formula, symmetry, system, measured, theory, result
InMo6S8 Chevrel phase, -, -, -, DFT (r2SCAN), D_calc 5.65 g/cm³; decomposition energy (negative if stable) 13 meV per atom; cohesive energy 4.76 eV per atom; DOS at EF 0.48 per eV per atom
Be7NbO9F, #4, spin-paired calculation, -, DFT (r2SCAN), E_f -2.98 eV per atom
Y2MgSn2, #127, -, -, DFT-PBE, average volume per atom 26.6 Å³ per atom
Na3Hg, #194, -, -, r2SCAN+rVV10, "majority-minus-minority spin polarisation of the current 0.0 %; RMS Fermi velocity vF,rms 7.47 10⁵ m/s; minimum plasma energy ħω_p over all directions 4.38 eV; ρλ figure of merit 19.3 10⁻¹⁶ Ω m²; ρ0λ along the optimal transport axis 18.3 10⁻¹⁶ Ω m²; ρλ along the worst axis 19.8 10⁻¹⁶ Ω m²"
Ba2CaNbO5(OH), #8, -, -, DFT (r2SCAN), optical dielectric constant calculated with r2SCAN 3.92
BN, #160, -, "BN (hexagonal, P63/mmc): formation enthalpy -254.4 kJ/mol, or -1.318 eV/atom (298 K)", DFT-PBE, E_f -1.25 eV per atom
CrSi2, I4/mmm, -, CrSi2 (P6422): volume 12.02 Å³/atom (diffraction), DFT (r2SCAN), average volume per atom 11.6 Å³ per atom
γ-MnS, P63mc, -, "density 3.248 g/cm³ (wurtzite); MnS (Fm-3m): cohesive energy 773.7 kJ/mol, or 4.009 eV per atom (enthalpy of atomisation at 298 K)", DFT (r2SCAN), D_calc 3.38 g/cm³; decomposition energy (negative if stable) -96 meV per atom; cohesive energy 4.21 eV per atom
BaCaH4, #26, -, -, DFT (r2SCAN), net spin moment 0.00 μB/atom
Pt2NiGe, #140, "wavelength: 633, thickness: 10", -, "PBE, for the best-conducting or the mean polarisation", lowest plasmon energy for the most conductive or the average polarisation 15.69 eV
Ba(H2O2)2(O2), #15, -, Ba(H2O2)2(O2) (α): density 3.57 g/cm³, DFT (r2SCAN), D_calc 3.78 g/cm³; decomposition energy (negative if stable) 237 meV per atom; cohesive energy 3.53 eV per atom
Te7O12F4, #1, -, -, r2SCAN+rVV10, min. optical phonon freq. (Γ point) 29 cm^-1; highest zone-centre vibrational frequency including the LO shift 828 cm^-1; lowest principal value of static εr 13.28